| compound | space group | system | functional | remark | result | experiment |
|---|---|---|---|---|---|---|
| W2SeTe3 | P3m1 | -1.2% uniaxial strain along [11-20] | PBE0 | - | calculated Eg (direct) 2.069 eV | - |
| ZnCd2Pt | P4/mmm | under uniaxial strain of -2% in the [001] direction | DFT (PBEsol) | - | N(E) within ~0.2 eV of EF 0.341 states/eV per atom; ⟨vF⟩ 9.700 10⁵ m/s | - |
| W2S3Se | P-6m2 | - | optB88-vdW | doubtful: it includes the strain energy of another functional's geometry | formation energy -0.96 eV atom⁻¹ | - |
| AlFeBi2O6 | R3 | sheared by +6.75% between the [1-100] and [0001] axes | PBE+U | - | net magnetic moment μ 0.50 Bohr magnetons per atom | - |
| Zr2LaNaO6 | Fm-3m | - | DFT (PBE) | - | density 5.144 g/cm^3; mean distance to the closest neighbouring atom 2.243 Å; unit-cell edge length a 8.285 Å; minimum distance from Zr to any other atom 2.071 Å | - |
| ordered Al0.5InGa0.5O3 | R3 | same cell size and shape as ScIn2GaO6 | DFT (PBE) | - | lowest zone-centre optic mode frequency (negative when imaginary) 111.6 1/cm | - |
| Zr2HfCN2 | I4/mmm | - | DFT (PBEsol) | - | formation energy -1.68 eV atom⁻¹ | - |
| NiAgCo | P3m1 | - | EAM (force field) | - | volume per atom 13.4 Å^3/atom | - |
| ordered ScIn0.5Ga0.5O3 | R3 | (0001) in-plane biaxial strain of +1.5% | HSE06 hybrid DFT | - | calculated bandgap energy 4.47 eV | - |
| Al2GaN3 | Cm | Cm configuration, 44% heteroatomic pairs | DFT (PBEsol) | - | volume per atom 10.8 Å^3/atom | - |
| InAu3 | Fm-3m | - | DFT (PBEsol) | - | volume per atom 18.0 Å^3/atom | InAu3 (Pmmn): volume 17.98 Å³/atom (diffraction) |
| CdCaCl4 | - | isolated sheet | revPBE+D3 | - | EA 3.98 eV | - |
| SnSi2C3 | P3m1 | - | r2SCAN+D3(BJ) | - | orientationally averaged effective hole mass (harmonic average) 0.492 m₀ | - |
| Cu2SrO2 | I4_1/amd | (001) biaxial strain, ε∥ = +1.6%, ε⊥ = 0 | MACE-MPA-0 (machine-learned potential) | - | strain-induced change in total energy 3.119 meV atom⁻¹; average in-plane normal stress (+ tensile, − compressive) 2.013 GPa | - |
| ordered In0.5Al0.5P | P3m1 | (0001) in-plane biaxial strain of +0.5% | PBE+D3 | - | volume per atom 23.3 Å^3/atom | - |
| Cd2TeSe | P-4m2 | - | HSE06@PBE | - | calculated bandgap energy 1.14 eV | - |